First-principles data

1. NaHP2O6 (space group R32): PBE+D3(BJ) heat of formation -1.3 eV atom⁻¹
2. Pb2SSe (space group Amm2): rVV10 heat of formation -0.6 eV atom⁻¹
3. TaSi7C8 (space group P3m1): PBE heat of formation -0.2 eV atom⁻¹
4. Na2MnTiF8 (space group I-4): PBE+U heat of formation -3.3 eV atom⁻¹
5. orthorhombic PbSe (space group Cmcm): r2SCAN+rVV10 (remark: doubtful: it includes the strain energy of another functional's geometry) heat of formation -0.7 eV atom⁻¹; vs experiment: PbSe (Fm-3m): formation enthalpy -98.5 kJ/mol (298.15 K, mean of electrochemical cell and calorimetry values)
6. orthorhombic TaNbMo₂Ni₁₂ (space group Pmm2): MACE-MPA-0 (machine-learned potential) heat of formation -0.2 eV atom⁻¹
7. hexagonal Ag₄CuAl₅ (space group P-6m2): r2SCAN+rVV10 (remark: doubtful: it includes the strain energy of another functional's geometry) heat of formation 0.0 eV atom⁻¹
8. Ga5N2As3 (space group Imm2): LDA (remark: doubtful: it includes the strain energy of another functional's geometry) heat of formation -0.3 eV atom⁻¹
9. WReS₂Se₂, two-dimensional (2D) nanosheet: PW91 (remark: doubtful: it includes the strain energy of another functional's geometry) heat of formation -0.4 eV atom⁻¹
10. sulvanite Cu₃NbS₄ (space group P-43m): PBEsol heat of formation -0.6 eV atom⁻¹
11. FeI₂, two-dimensional (2D) nanosheet: r²SCAN heat of formation -0.4 eV atom⁻¹
12. orthorhombic Ta₃TiC₄ (space group Cmmm): PET-MAD-S 1.6 (machine-learned potential) heat of formation -0.8 eV atom⁻¹
13. monoclinic Sr₂Sn₂As₃Cl₃ (space group Cm): optB88-vdW (remark: doubtful: it includes the strain energy of another functional's geometry) heat of formation -1.2 eV atom⁻¹
14. monoclinic ZrTaVSi₆ (space group P2): PBE heat of formation -0.5 eV atom⁻¹
15. tetragonal Li₂PdH₄ (space group I4/mmm): PBEsol heat of formation -0.3 eV atom⁻¹
16. 3R-MoTe₂: rev-vdW-DF2 heat of formation -0.3 eV atom⁻¹; vs experiment: MoTe2 (P21/m): formation enthalpy -84 kJ/mol (powder, 298.15 K, quoted from O'Hare and Hope)